Within PBE+D3(BJ), ordered Sn<sub>0.5</sub>Ge<sub>0.5</sub>Se<sub>2</sub> (#164) is found to have a volume of 23.7 Å³/atom.
rubidium hydroxide (#63) (+1% (001) biaxial strain) was studied in PET-OMat-S+D3(BJ) (machine-learned potential), where its volume equals 17.2 Å³/atom.
Within PET-MAD-S 1.6 (machine-learned potential), Ag<sub>6</sub>ZnIn (#123) (uniaxial [100] strain of -0.8%) is found to have a volume of 17.5 Å³/atom.
Within r²SCAN, rock salt barium oxide (external pressure of 4 GPa) is found to have a volume of 20.7 Å³/atom.
InGaO<sub>3</sub> (#161) (+1.6% (0001) biaxial strain) was studied in r²SCAN, where its volume equals 11.2 Å³/atom. Measurements on unstrained InGaO3 (P63/mmc) find a volume of 11.42 Å³/atom (diffraction).
PdAuAgSn (R-3m) was studied in MACE-MPA-0 (machine-learned potential), where its volume equals 18.4 Å³/atom.
Within PET-OMat-S (machine-learned potential), baddeleyite-type hafnium oxide is found to have a volume of 11.7 Å³/atom. When it is measured, the volume is 11.53 Å³/atom (diffraction).
Within LDA, ordered PbS<sub>0.8</sub>Se<sub>0.2</sub> (#139) is found to have a volume of 25.6 Å³/atom.
Within GGA-PBE, alpha-lithium nitride is found to have a volume of 11.3 Å³/atom. Experiment gives it a volume of 11.36 Å³/atom (diffraction).
Within PET-MAD-S 1.6 (machine-learned potential), niobium dioxide (#141) (uniaxial [110] strain of -0.5%) is found to have a volume of 11.9 Å³/atom. In experiments on unstrained NbO2 (I41/a), the volume is 11.69 Å³/atom (diffraction).
Within GGA-PBE, Ag<sub>2</sub>CuSn (#25) (uniaxial [010] strain of -1%) is found to have a volume of 18.1 Å³/atom.
CoPd (#166) (+0.75% (10-10) biaxial strain) was studied in GGA-PBEsol, where its volume equals 12.9 Å³/atom.
ordered Hf<sub>0.25</sub>Zr<sub>0.75</sub>O<sub>2</sub> (#21) was studied in GGA-PBE, where its volume equals 14.5 Å³/atom.
Sr2CoWO6 (Fm-3m) (at 2 GPa) was studied in MACE-MPA-0 (machine-learned potential), where its volume equals 12.9 Å³/atom. As measured, Sr2CoWO6 (P21/c) at ambient pressure has a volume of 12.39 Å³/atom (diffraction).
Within PBE+U, Gd2NiRuO6 (P21/c) is found to have a volume of 11.9 Å³/atom.
Within rigid-ion Morse (force field), Mn2ZrTiO6 (R3) (+3.6% biaxial strain in the (0001) plane) (remark: not the ground state) is found to have a volume of 12.3 Å³/atom.
Within LDA, ZrMoN2 (P-3m1) is found to have a volume of 10.7 Å³/atom.
Within GGA-PBE, NaCl-type cupric oxide (external pressure of 4 GPa) is found to have a volume of 9.4 Å³/atom. As measured, CuO (C2/c) at ambient pressure has a volume of 10.11 Å³/atom (diffraction).
ordered CdSe<sub>0.25</sub>Te<sub>0.75</sub> (#8) (-1.2% (100) biaxial strain) was studied in Stillinger-Weber (force field), where its volume equals 31.8 Å³/atom.
Ag<sub>5</sub>F<sub>3</sub>I<sub>2</sub> (#71) (external pressure of 4.5 GPa) was studied in PBE+D3(BJ), where its volume equals 18.0 Å³/atom.
VNbN<sub>2</sub> (#156) was studied in GGA-PBE, where its volume equals 12.0 Å³/atom.
zinc silicon nitride (#160) (external pressure of 10 GPa) was studied in PBE+D3, where its volume equals 10.1 Å³/atom.
CaPdCl<sub>6</sub> (#148) was studied in GGA-PBE, where its volume equals 25.4 Å³/atom.
Within LDA, In3GaTe4 (I422) (+2.25% biaxial strain in the (001) plane) is found to have a volume of 29.3 Å³/atom.